Calculated properties

potassium sulfide in Fm-3m, cubic was studied in SCAN, where its energy of formation equals -1.28 eV per atom. Measurements on it find a formation enthalpy of -376.6 kJ/mol (cubic, 298 K).
rock-salt BaTe in Fm-3m (on the r2SCAN+rVV10 structure) was studied in HSE06 with spin-orbit coupling, where its theoretical least direct gap equals 2.41 eV.
Within r2SCAN0, Pr2Te4O11 in C2/c, monoclinic is found to have a lattice constant a of 12.681 Å, a lattice constant b of 5.263 Å, a lattice constant c of 16.393 Å and a cell angle β of 105.23 degrees.
Within vdW-DF3-opt2, thenardite-type cadmium orthosilicate is found to have an energy of formation of -1.98 eV per atom.
FeSi-type chromium monosilicide was studied in r2SCANh, where its net moment equals 0.27 μB per atom.
Tl-2212 in I4/mmm, tetragonal was studied in r2SCAN+U, where its lattice constant a equals 3.863 Å and its lattice constant c equals 29.902 Å. Measurements on it find a = 3.856, c = 29.34 Å (Tl-2212, tetragonal I4/mmm, single crystal, X-ray diffraction).
Within rVV10, face-centered cubic gold is found to have an isotropic shear modulus of 16.7 GPa, an isotropic Young's modulus of 48.1 GPa, an isotropic Poisson's ratio of 0.440, an elastic constant C11 of 145 GPa, an elastic constant C12 of 126 GPa and an elastic constant C13 of 126 GPa. Measurements on it find a shear modulus of 28 GPa (fcc, 293 K), a Young's modulus of 78 GPa (isotropic), a Poisson's ratio of 0.42, a C11 of 186 GPa (fcc, single crystal, 298 K) and a C12 of 157 GPa (single crystal, 298 K, adiabatic).
chromium(II) fluoride in P21/c, monoclinic was studied in vdW-DF-cx, where its net moment equals 1.33 μB per atom.
NaCl-type calcium telluride (structure relaxed with r2SCAN+rVV10) was studied in PBE0, where its theoretical band gap equals 2.94 eV. In the lab, it shows an optical gap of 4.1 eV.
Within QSGW with the vertex, NaAsS2 in P21/c, monoclinic (geometry optimized with r2SCAN) is found to have a theoretical band gap of 2.70 eV. Experiment gives it a band gap of 2.23 eV.
AuBe5-type ZrNi5 in F-43m was studied in revPBE+D3, where its volume equals 12.0 Å³ per atom.
wolframite-type MgMoO4 in P2/c was studied in HSEsol, where its theoretical band gap equals 4.09 eV. Experimentally, MgMoO4 (C2/m) has an optical gap of 4.97 eV (the energy at which the edge's Urbach tails converge, from 100 to 500 K, by optical absorption, on a single crystal).
Within hybrid DFT (HSE06), double perovskite Ba2EuSbO6 (geometry optimized with r2SCAN) (remark: on the structure from r²SCAN, of the electrons alone, at long wavelengths) is found to have a refractive index of 1.97 and a birefringence of 0.000.
Within BEEF-vdW, YFe3 in R-3m is found to have a net moment of 1.52 μB per atom. In experiments on YFe3 (R-3m), the saturation moment per atom is 1.31 μB.
Within G0W0 from PBE, tetragonal bismuth oxychloride in P4/nmm, tetragonal (structure relaxed with r2SCAN+rVV10) is found to have a theoretical least direct gap of 4.13 eV. Experiment gives it a smallest direct gap of 3.5 eV (298 K, optical absorption).
Within DFT (PBEsol), barium manganite in P63mc, hexagonal (remark: without LO-TO splitting) is found to have a top optical phonon of 666 cm⁻¹. When BaMnO3 (P63mc) is measured, the highest zone-centre phonon is 663 cm⁻¹ (polycrystal, 300 K, infrared reflectivity).
zinc indium telluride in I-4, tetragonal (structure relaxed with r2SCAN+rVV10) was studied in QSGW, where its theoretical band gap equals 2.17 eV. In experiments on it, the band gap is 1.4 eV (indirect, photoconductivity).
Within revTPSS, potassium hexaboride in Pm-3m, cubic is found to have a lattice constant a of 4.205 Å. When it is measured, a = 4.232 Å.
Within r2SCAN+D3, spinel mercury chromium selenide (remark: D3 may have made this false) is found to have a net moment of 0.86 μB per atom. Measurements on it find a net moment of 0.857 μB/atom (give or take 0.1, at 2 K, by magnetometry, on a single crystal).
Within DFT (r2SCAN), C14 TiMn2 is found to have an energy of formation of -0.13 eV per atom. Experiment gives it a formation enthalpy of -87 kJ/mol, or -0.3 eV per atom (give or take 0.023, at 298 K, by drop calorimetry).
Within DFT (PBEsol), CsPbI2Br in Pnma, orthorhombic is found to have an energy of formation of -1.10 eV per atom.
Within vdW-DF2, CsCl-type LuIr is found to have a spin moment of Ir of 0.00 μB.
Within DFT (LDA), iron monoaluminide in Pm-3m, cubic is found to have a bulk modulus of 205 GPa. Experiment gives FeAl (Pm-3m) a bulk modulus of 138 GPa (298 K, isothermal).
Within DFT (LDA), demicheleite-(Br) (bismuth sulfobromide) in Pnma, orthorhombic is found to have a lattice constant a of 7.982 Å, a lattice constant b of 3.998 Å and a lattice constant c of 9.568 Å. Measurements on it find a = 8.02, b = 4.01, c = 9.7 Å (diffraction, on the paper's own axes).